How well do first-principles methods describe Nb2CrB2 (P4/mbm)?

Lattice constant c
- calculated, PBEsol: 3.222 Å
- calculated, PBE: 3.25 Å
- lab: 3.24 Å (powder, experimental cell quoted from ICSD 613529)

Lattice constant a
- calculated, PBE: 5.946 Å
- calculated, PBEsol: 5.894 Å
- lab: 5.925 Å (powder, experimental cell quoted from ICSD 613529)